{"formula": "Co3Cu5", "sg": "P4/mmm", "xc": "PBEsol", "remark": "doubtful", "c-axis length [Å]": 14.72}
{"formula": "GaNiRu2Hf4", "sg": "R-3m, rhombohedral", "xc": "r2SCAN", "remark": "doubtful", "c-axis length [Å]": 22.47}
{"formula": "Ni2AgSn4", "sg": "R-3m", "xc": "r2SCAN", "remark": "doubtful: two programs disagree under PBEsol", "c-axis length [Å]": 26.76}
{"formula": "Zn6STe5", "sg": "P3m1, trigonal", "case": "(10-10) in-plane biaxial strain of -3%", "xc": "HSE06", "c-axis length [Å]": 20.33, "D_calc [g/cm3]": 5.555, "⟨d_NN⟩ [Å]": 2.543, "smallest first-neighbour distance of zinc [Å]": 2.316, "longest Zn–neighbour distance in the first coordination sphere [Å]": 2.630, "strain component in the direction normal to (10-10) [%]": 2.520}
{"formula": "C5N4", "sg": "R3c", "case": "+1% biaxial strain in the (11-20) plane", "xc": "HSE06+D3", "c-axis length [Å]": 11.70, "D_calc [g/cm3]": 1.404, "⟨d_NN⟩ [Å]": 1.185, "smallest first-neighbour distance of nitrogen [Å]": 1.148, "longest N–neighbour distance in the first coordination sphere [Å]": 1.148, "strain component in the direction normal to (11-20) [%]": -0.172, "observed": "unstrained C5N4 (R3c): a = 9.062, c = 11.625 Å"}
{"formula": "Tl2Cu2CaBa2O8", "sg": "I4/mmm, tetragonal", "case": "+2.4% [100] uniaxial strain", "xc": "r2SCAN", "c-axis length [Å]": 29.82, "D_calc [g/cm3]": 7.252, "⟨d_NN⟩ [Å]": 2.104, "smallest first-neighbour distance of copper [Å]": 1.909, "longest Cu–neighbour distance in the first coordination sphere [Å]": 1.970, "average transverse strain [%]": -0.694, "observed": "unstrained Tl2Cu2CaBa2O8 (2212, I4/mmm): density 7.46 g/cm³ (theoretical density of ideal crystal); unstrained Tl2Cu2CaBa2O8 (Tl-2212, I4/mmm): a = 3.855, c = 29.31 Å (polycrystal, powder X-ray diffraction)"}
{"formula": "chalcopyrite silver aluminium telluride", "case": "(100) in-plane biaxial strain of +3%", "xc": "HSE06", "c-axis length [Å]": 12.46, "D_calc [g/cm3]": 5.145, "⟨d_NN⟩ [Å]": 2.693, "smallest first-neighbour distance of aluminum [Å]": 2.646, "longest Al–neighbour distance in the first coordination sphere [Å]": 2.655, "strain component in the direction normal to (100) [%]": -3.641, "observed": "unstrained AgAlTe2 (chalcopyrite, I-42d): a = 6.309, c = 11.85 Å (298 K)"}
{"formula": "CaLa2Ag6", "sg": "P6/mmm", "case": "-1.6% uniaxial strain along [11-20]", "xc": "r2SCAN", "c-axis length [Å]": 3.749, "D_calc [g/cm3]": 7.284, "⟨d_NN⟩ [Å]": 2.911, "smallest first-neighbour distance of calcium [Å]": 3.270, "longest Ca–neighbour distance in the first coordination sphere [Å]": 3.749, "average transverse strain [%]": 0.772}
{"formula": "Ag2SrSeTe", "sg": "P3m1, trigonal", "case": "(10-10) in-plane biaxial strain of +3%", "xc": "HSE06", "c-axis length [Å]": 7.712, "D_calc [g/cm3]": 5.998, "⟨d_NN⟩ [Å]": 2.885, "smallest first-neighbour distance of tellurium [Å]": 2.873, "longest Te–neighbour distance in the first coordination sphere [Å]": 2.886, "strain component in the direction normal to (10-10) [%]": -2.496}
{"formula": "Al4GaN2P3", "sg": "R3m, rhombohedral", "case": "(10-10) in-plane biaxial strain of +1.6%", "xc": "r2SCAN", "c-axis length [Å]": 44.88, "D_calc [g/cm3]": 2.978, "⟨d_NN⟩ [Å]": 2.109, "smallest first-neighbour distance of nitrogen [Å]": 1.880, "longest N–neighbour distance in the first coordination sphere [Å]": 2.167, "strain component in the direction normal to (10-10) [%]": -1.130}
{"formula": "NiAuAgSb", "sg": "P3m1, trigonal", "xc": "PBEsol", "remark": "doubtful", "c-axis length [Å]": 8.567}
{"formula": "1T-platinum(IV) sulfide", "case": "(10-10) in-plane biaxial strain of +3%", "xc": "HSE06+D3", "c-axis length [Å]": 5.274, "D_calc [g/cm3]": 7.417, "⟨d_NN⟩ [Å]": 2.366, "smallest first-neighbour distance of sulfur [Å]": 2.366, "longest S–neighbour distance in the first coordination sphere [Å]": 2.388, "strain component in the direction normal to (10-10) [%]": -1.220, "observed": "unstrained PtS2 (CdI2 type (C6), P-3m1): a = 3.54, c = 5.02 Å; unstrained PtS2 (P-3m1): density 7.66 g/cm³ (298 K)"}